Calculated properties

At the r2SCAN meta-GGA level, Co3NiSi8 [Cmmm, No. 65] (+2% [010] uniaxial strain) shows a density of states within about 0.4 eV of the Fermi level of 0.244 states/eV per atom, an energy relative to the unstrained cell of 2.126 meV/atom and a uniaxial stress, positive in tension of 2.812 GPa.
According to PET-MAD-S 1.6+D3(BJ) (machine-learned potential), MgBrI [P3m1] (-1.6% uniaxial strain along [11-20]) has a volume of 29.8 Å³ per atom.
At the GGA-PBEsol level, Hf2Ti2NbN5 [Cm, No. 8] (under uniaxial strain of +2% in the [001] direction, other dimensions fixed) shows a density of states within about 0.2 eV of the Fermi level of 0.322 states/eV per atom, an energy relative to the unstrained cell of 7.044 meV/atom and a uniaxial stress, positive in tension of 10.57 GPa.
According to GGA-PBEsol, La2CoHfO6 [P4/mmm, No. 123] has a volume of 12.4 Å³ per atom.
At the GGA-PBE level, Ti6V2C5 [R-3m, No. 166] shows a volume of 12.0 Å³ per atom.
According to r2SCAN meta-GGA, W2Pt [Fm-3m, No. 225] has a density of states within about 0.2 eV of the Fermi level of 1.204 states/eV per atom and a mean Fermi velocity of 4.270 10⁵ m/s.
At the SevenNet-l3i5 (machine-learned potential) level, ZrNbCSi [R3m, No. 160] shows an elastic constant C44 of 92.29 GPa, a Poisson's ratio (Hill average) of 0.292, a longitudinal speed of sound in a polycrystal of 6.730 km/s, a transverse speed of sound in a polycrystal of 3.649 km/s and an elastic Debye temperature of 489.9 K.
At the HSE06 hybrid DFT level, La2TiGaO6 [P4/mmm, No. 123] (5 GPa) shows a net magnetic moment of 0.09 μB per atom.
According to PBE+U, Ba3Ti4Mn2O15 [C2/m, No. 12] has a largest spin moment on one atom of 3.310 μB.
At the WC level, Co2Cu2Al [Imm2, No. 44] (-1% [100] uniaxial strain) shows a net magnetic moment of 0.50 μB per atom.
According to GFN1-xTB (tight binding), TaW3S7Se [P3m1, No. 156] has a density of states within about 0.4 eV of the Fermi level of 0.233 states/eV per atom.
At the PBE+U level, TbFeGe2O7 [C2/m, No. 12] shows a formation energy of -2.48 eV per atom.
According to GGA-PBEsol, perovskite-type LaRh3B (under uniaxial strain of +2.25% in the [001] direction, other dimensions fixed) has a calculated band gap of 0.00 eV. Experimentally, unstrained LaRh3B (Pm-3m) has a band gap of 0 eV (a metal, no gap).
At the GGA-PBEsol level, wurtzite SiGe [P63mc, No. 186] shows a bulk modulus of 81 GPa.
At the GGA-PBE level, theta-tantalum nitride [P-6m2, No. 187] shows a formation energy of -1.16 eV per atom. When TaN (phase not stated) is measured, the formation enthalpy is -58.2 kcal/mol, or -1.26 eV/atom (298 K).
At the GGA-PBEsol level, SnSiO4 [P2, No. 3] ((010) biaxial strain, ε = +0.8%) shows a volume of 14.1 Å³ per atom.
At the GGA-PBEsol level, GeSi2 [C2/m, No. 12] (+2.4% [100] uniaxial strain) shows a calculated band gap of 0.28 eV.
At the GGA-PBE level, ZrTi3Si4 [Pmm2] shows a density of states within about 0.2 eV of the Fermi level of 0.494 states/eV per atom.
According to PBE+D3(BJ), SbVAs2Cl2 [P-6m2, No. 187] (same cell size and shape as SbVAs2Br2) has a density of states within about 0.2 eV of the Fermi level of 0.384 states/eV per atom, a spin polarisation near the Fermi level of 27.34 % and a largest spin moment on one atom of 0.795 μB.
At the PBE0 level, RbGeBrI2 [Cm, No. 8] (+3.6% [001] uniaxial strain) shows a calculated smallest direct gap of 2.262 eV.
According to SevenNet-l3i5 (machine-learned potential), NiCoB2 [Pmn21, No. 31] has a volume of 7.9 Å³ per atom.
According to PBE0, TiGeC2 [P63mc, No. 186] ((0001) biaxial strain, ε = +0.8%) has a calculated band gap of 2.80 eV.
According to PET-MAD-S 1.6 (machine-learned potential), Ti4AgCu3 [Amm2] has a bulk modulus of 124 GPa.
At the GGA-PBE level, InGa4N5 [Imm2, No. 44] shows a volume of 12.5 Å³ per atom.